Calculated properties

- cubic dicopper oxide (Pn3̄m, No. 224), +2.4% biaxial strain in the (110) plane: DFT (r2SCAN) (remark: without LO-TO splitting) highest zone-center phonon frequency 650 cm⁻¹ [measured: unstrained Cu2O (cuprite, Pn-3m): highest zone-centre phonon 605 cm⁻¹ (single crystal, infrared reflectance with Kramers-Kronig transformation)]
- trigonal Si₂CGe (P3m1, No. 156): PET-OMat-S (machine-learned potential) (remark: without LO-TO splitting) highest zone-center phonon frequency 678 cm⁻¹
- tetragonal CoNiSi₄ (cobalt nickel silicide) (P4/mmm, No. 123): DFT-PBE (remark: without LO-TO splitting) highest zone-center phonon frequency 413 cm⁻¹
- CuPdNiSn (F-43m): PET-OMat-S (machine-learned potential) (remark: without LO-TO splitting) highest zone-center phonon frequency 191 cm⁻¹
- tetragonal lead zirconate titanate 50/50 (I4/m, No. 87): DFT (r2SCAN) (remark: without LO-TO splitting) highest zone-center phonon frequency 797 cm⁻¹
- HfO2 (P42/nmc), +0.5% uniaxial strain along [001]: DFT-PBE (remark: without LO-TO splitting) highest zone-center phonon frequency 659 cm⁻¹ [measured: unstrained HfO2 (monoclinic, P21/c): highest zone-centre phonon 774 cm⁻¹ (highest Raman-active mode, Raman spectroscopy)]
- rhombohedral Bi₂SeTe₂ (R3̄m, No. 166): PBE+D3(BJ) (remark: without LO-TO splitting) highest zone-center phonon frequency 150 cm⁻¹ [measured: highest zone-centre phonon 154.6 cm⁻¹ (ordered tetradymite, quintuple layers Te-Bi-Se-Bi-Te, single crystal, 10 K, Raman scattering)]
- cubic intermetallic ScAuAl (F4̄3m, No. 216): DFT (r2SCAN) (remark: without LO-TO splitting) highest zone-center phonon frequency 253 cm⁻¹
- zinc-blende mercuric selenide, +1.5% biaxial strain in the (001) plane, other dimensions held: DFT-PBEsol (remark: without LO-TO splitting) highest zone-center phonon frequency 117 cm⁻¹ [measured: unstrained HgSe (F-43m): highest zone-centre phonon 133 cm⁻¹ (90 K, Raman scattering)]
- trigonal Cd₃ZnSe₂Te₂ (P3m1, No. 156), -1.5% uniaxial strain along [0001]: Stillinger-Weber (force field) (remark: without LO-TO splitting) highest zone-center phonon frequency 298 cm⁻¹
- MgS (P63mc): DFT-PBE (remark: without LO-TO splitting) highest zone-center phonon frequency 405 cm⁻¹ [measured: MgS (Fm-3m): highest zone-centre phonon 240 cm⁻¹ (infrared spectroscopy)]
- tetragonal ordered Cd₀.₅Hg₀.₅Cl₂ (P4̄m2, No. 115): PET-MAD-S 1.6+D3(BJ) (machine-learned potential) (remark: without LO-TO splitting) highest zone-center phonon frequency 271 cm⁻¹
- tetragonal Al₃As₂Sb (I4̄m2, No. 119), on the lattice of Ga3As2Sb: PET-OMAD-S (machine-learned potential) (remark: without LO-TO splitting) highest zone-center phonon frequency 364 cm⁻¹
- Pd2Au (Immm), +4.5% shear strain between [100] and [010]: PET-MAD-S 1.6 (machine-learned potential) (remark: without LO-TO splitting) highest zone-center phonon frequency 176 cm⁻¹
- hexagonal Ti₄ZnPbC₂ (titanium zinc lead carbide) (P6̄m2, No. 187): MACE-MPA-0 (machine-learned potential) (remark: without LO-TO splitting) highest zone-center phonon frequency 491 cm⁻¹
- trigonal WMoSe₃Te (P3m1, No. 156), -2.25% uniaxial strain along [1-100], other dimensions held: PBE+D3(BJ) (remark: without LO-TO splitting) highest zone-center phonon frequency 347 cm⁻¹
- trigonal Cd₂HgF₆ (cadmium mercury fluoride) (P3̄m1, No. 164): SevenNet-l3i5 (machine-learned potential) (remark: without LO-TO splitting) highest zone-center phonon frequency 345 cm⁻¹
- trigonal kalsilite (KAlSiO₄), -3% biaxial strain in the (0001) plane, other dimensions held: DFT-PBEsol (remark: without LO-TO splitting) highest zone-center phonon frequency 1117 cm⁻¹
- orthorhombic tin(II) sulfide (Pnma, No. 62), -1.6% biaxial strain in the (010) plane: DFT-PBEsol (remark: without LO-TO splitting) highest zone-center phonon frequency 281 cm⁻¹
- tetradymite-type Sb₂SeTe₂, +1% biaxial strain in the (0001) plane: PBE+D3(BJ) (remark: without LO-TO splitting) highest zone-center phonon frequency 176 cm⁻¹ [measured: unstrained Sb2SeTe2 (rhombohedral tetradymite-type, R-3m): highest zone-centre phonon 168 cm⁻¹ (300 K, polarised micro-Raman)]
- orthorhombic Sr₂BiTaO₆ (strontium bismuth tantalum oxide) (Pmm2, No. 25): DFT (r2SCAN) (remark: without LO-TO splitting) highest zone-center phonon frequency 787 cm⁻¹
- tetragonal intermetallic Ti₅Co₁₁ (P4mm, No. 99): PET-OMat-S (machine-learned potential) (remark: without LO-TO splitting) highest zone-center phonon frequency 314 cm⁻¹
- trigonal ordered Hg₀.₅Mg₀.₅Se (P3m1, No. 156): DFT-PBE (remark: without LO-TO splitting) highest zone-center phonon frequency 255 cm⁻¹
- tetragonal BaCo₂PAs (I4mm, No. 107): SevenNet-0 (machine-learned potential) (remark: without LO-TO splitting) highest zone-center phonon frequency 353 cm⁻¹
- GaAlN2 (P3m1): DFT-PBEsol (remark: without LO-TO splitting) highest zone-center phonon frequency 700 cm⁻¹
- tetragonal ordered GaP₀.₇₅As₀.₂₅ (P4̄m2, No. 115), -0.8% biaxial strain in the (001) plane: SevenNet-l3i5 (machine-learned potential) (remark: without LO-TO splitting) highest zone-center phonon frequency 334 cm⁻¹
- TaWAs2 (Pmm2), -2.4% biaxial strain in the (100) plane: DFT (r2SCAN) (remark: without LO-TO splitting) highest zone-center phonon frequency 288 cm⁻¹
- 4H-SiC (P63mc), +1.2% biaxial strain in the (0001) plane: DFT-PBE (remark: without LO-TO splitting) highest zone-center phonon frequency 887 cm⁻¹ [measured: unstrained SiC (3-layer polytype, F-43m): highest zone-centre phonon 795 cm⁻¹ (Raman)]
- rhombohedral La₂GeCl₂ (R3̄m, No. 166): MACE-MPA-0+D3(BJ) (machine-learned potential) (remark: without LO-TO splitting) highest zone-center phonon frequency 214 cm⁻¹
- orthorhombic intermetallic Fe₇Co₅Ni₂ (Cmmm, No. 65): MEAM (force field) (remark: without LO-TO splitting) highest zone-center phonon frequency 305 cm⁻¹
- trigonal Mg₂ZnO₃ (magnesium zinc oxide) (P3̄m1, No. 164): DFT-PBE (remark: without LO-TO splitting) highest zone-center phonon frequency 600 cm⁻¹
- GaAs (F-43m), on the lattice of GaP: DFT-PBE (remark: without LO-TO splitting) highest zone-center phonon frequency 294 cm⁻¹ [measured: unstrained GaAs (F-43m): highest zone-centre phonon 269 cm⁻¹ (far-infrared ellipsometry)]